Q: What does HSE06 give for a Mg3Hf2TiN6(100) slab in C2/m (13.2 Å thick layer)?
A: The calculated E_gap is 2.0 eV.

Task: estimate the r²SCAN result for a neutral Cu interstitial in MoCu3Te4 in P-43m (32-atom cell).
Answer: largest displacement of a host atom 0.082 Å

Task: estimate the HSE06 result for Y2Pd5SiGe in P4mm (remark: doubtful: it includes the strain energy of another functional's geometry).
Answer: E_form -1.1 eV/atom

Q: What does PBEsol give for a KGeNO(100) slab in Pca21 (5.7 Å thick layer)?
A: The VBM depth below vacuum is 4.3 eV.

Task: estimate the r2SCAN+rVV10 result for a two-dimensional (2D) nanosheet of Sb6STe8 in Cm (thickness 1 layer) (remark: doubtful).
Answer: VBM depth below vacuum 5.3 eV

Q: What does LDA give for a carbon substitutional on arsenic in In3AlN3As in Pm (site fraction 1/4) (remark: doubtful: it includes the strain energy of another functional's geometry)?
A: The substitution energy E_sub is 0.5 eV.

Q: What does PBEsol give for an arsenic substitutional on nitrogen in Ga4Al2N3P3 in R3 (site fraction 1/6)?
A: The substitution energy E_sub is 0.2 eV.

Q: What does HSE06 give for a zinc substitutional on gallium in SrIn6Ga2 in P4/mmm (site fraction 1/8)?
A: The substitution energy E_sub is 0.0 eV.

Q: What does PET-OMAD-S (machine-learned potential) give for ZnMoO4 in P21/c?
A: The V/N is 26 Å^3/atom.
When ZnMoO4 (P-1) is measured, the volume is 14.27 Å³/atom (diffraction).

Task: estimate the r²SCAN result for the (110) surface of RhCu4Al5 in P4/m (4.6 Å film).
Answer: specific surface energy 1.7 J/m2

Task: estimate the r2SCAN+SOC result for the (100) surface of Hf2NiZnN in P4/nmm (6.8 Å film).
Answer: density of states within about 0.2 eV of the Fermi energy 0.560 states/eV per atom

Task: estimate the PBEsol result for LuZnSn2 in P4/nmm.
Answer: density of states within about 0.2 eV of the Fermi energy 0.416 states/eV per atom

Q: What does PET-OMat-S (machine-learned potential) give for B substituting for Ge in hexagonal-diamond Ge in P63/mmc (1 in 48)?
A: The substitution energy E_sub is 0.9 eV.

Task: estimate the r²SCAN result for Ta9Zn2Pd25 in Immm (mid pair).
Answer: shortest Zn–Zn distance 3.879 Å

Q: What does HSE06 give for a magnesium substitutional on lithium in LiSr3TaO6 in R-3c (site fraction 1/4) (remark: doubtful)?
A: The net magnetic moment of the simulation cell (spin only) is 0.250 Bohr magnetons and the max. atomic spin moment ms is 0.028 Bohr magnetons.

Task: estimate the HSE06 result for the (100) surface of Mn3Ga2Al in Cmmm (7.6 Å film) (remark: doubtful: it includes the strain energy of another functional's geometry).
Answer: specific surface energy 0.8 J/m2

Task: estimate the r²SCAN result for ordered Ga0.5Al0.5BP2 in Cm.
Answer: shortest interatomic distance 1.976 Å

Q: What does r2SCAN+rVV10 give for a neutral antimony monovacancy in Ni9Zn2Sb in P4/mmm (48-atom cell, μi = μi(pure element)) (remark: doubtful: it includes the strain energy of another functional's geometry)?
A: The ΔEf is 2.9 eV.

Q: What does r²SCAN give for an ordered Ga0.6Al0.4P0.8Sb0.2(010) slab in Cm (5.9 Å thick layer)?
A: The specific surface energy is 0.9 J/m2.

Task: estimate the PBEsol result for YHfCu4 in P4/mmm.
Answer: calculated E_gap 0.0 eV

Task: estimate the r²SCAN result for a fluorine substitutional on oxygen in monteponite (CdO) (site fraction 1/16).
Answer: substitution energy E_sub -1.1 eV

Task: estimate the PBEsol result for Mo4C3 in R3m.
Answer: elastic stiffness c33 519.9 GPa, elastic stiffness c44 106.9 GPa, Poisson's ratio (Voigt–Reuss–Hill average) 0.323, polycrystalline longitudinal elastic wave velocity vl 7.392 km s⁻¹, speed of sound (shear waves, polycrystal) 3.783 km s⁻¹ and Debye temperature ΘD from the average sound velocity 567.4 K

Q: What does r2SCAN+D4 give for a chlorine substitutional on oxygen in BaP2O4H4 in Ccce (site fraction 1/16)?
A: The net magnetic moment of the simulation cell (spin only) is 1 Bohr magnetons and the max. atomic spin moment ms is 0.151 Bohr magnetons.

Q: What does HSE06 give for a TiVSi4(001) slab in C2/m (21.2 Å thick layer)?
A: The work function is 4.3 eV.

Task: estimate the SCAN+rVV10 result for the (111) surface of Ra2Sn in Fm-3m (9.8 Å film).
Answer: E_vac − E_CBM 2.1 eV

Task: estimate the HSE06 result for a two-dimensional (2D) nanosheet of MgTeMoO6 in P21212 (thickness 1 layer).
Answer: calculated minimum vertical band gap 4.491 eV and hole effective mass mh* harmonically averaged over directions 2.693 mₑ

Q: What does PBEsol give for Fr2PtTe2 in Immm?
A: The calculated maximum gap around the Fermi energy is 0.738 eV and the calculated occupied-unoccupied gap is 0.738 eV.

Task: estimate the HSE06 result for a Ca2MgO3(001) slab in Immm (19.5 Å thick layer).
Answer: specific surface energy 1.5 J/m2

Task: estimate the PBEsol result for MnNi3 in R-3m.
Answer: length of lattice vector a 4.953 Å, cell length c 18.21 Å, D_calc 8.924 g cm⁻³, mean nearest-neighbour distance 2.452 Å and shortest interatomic distance 2.435 Å

Task: estimate the r²SCAN result for an arsenic substitutional on germanium (next to 2 Ge and 6 Sc) in ScGe2 in Cmcm (site fraction 1/36).
Answer: substitution energy E_sub -0.6 eV

Task: estimate the HSE06 result for the (110) surface of Rh2CoAl in Fm-3m (6.3 Å film).
Answer: calculated E_gap 0.0 eV

Task: estimate the LDA result for As2SO in P-1.
Answer: V/N 18 Å^3/atom